First-principles data

| crystal | space group | case | expt. | method | remark | result |
|---|---|---|---|---|---|---|
| monoclinic ZrO2 (110) | P21/c | 3.6 Å film | bulk ZrO2 (monoclinic, P21/c): smallest direct gap = 5.3 eV (electron energy loss spectroscopy) | optB88-vdW | - | calculated minimum direct band gap 3.914 eV |
| HfCo2NiSi5 | P3m1 | substitutional germanium on the silicon site (site 5 of 5), 1 in 20 | - | rev-vdW-DF2 | doubtful: it includes the strain energy of another functional's geometry | energy of substitution 0.55 eV |
| NbMoSi (001) | Pnma | 16.1 Å film | - | r2SCAN+rVV10 | - | work function φ 4.56 eV |
| FeRh2In | Fm-3m | (110) surface, 4.4 Å film | - | r2SCAN+rVV10 | - | DOS near E_F (about ±0.2 eV) 0.509 states/eV per atom; spin polarization near E_F -20.67 %; largest local magnetic moment (spin contribution) 3.464 Bohr magnetons |
| TaVRuAl | F-43m | neutral V-on-Ru antisite, 32-atom cell | - | PBEsol+DMFT | - | largest long-lived d-shell local moment in the paramagnetic state 2.206 Bohr magnetons; max. instantaneous d moment 2.677 Bohr magnetons |
| BaSrSnBiO6 | F-43m | - | - | AM05 | doubtful: it includes the strain energy of another functional's geometry | formation enthalpy -1.89 eV/atom |
| In5PAs2Sb2 | I-4m2 | - | - | PET-OMat-S (machine-learned potential) | - | C44 30.03 GPa; Poisson's ratio (Voigt–Reuss–Hill average) 0.285; estimated Vickers hardness (empirical correlation) 3.343 GPa; polycrystalline longitudinal sound velocity 3.746 km s⁻¹; isotropic aggregate V_S 2.054 km s⁻¹; Debye temperature derived from elastic moduli 215.7 K |
| Ni2AgSn (100) | Ama2 | 6.6 Å film | - | hybrid DFT (HSE06) | - | work function φ 4.48 eV |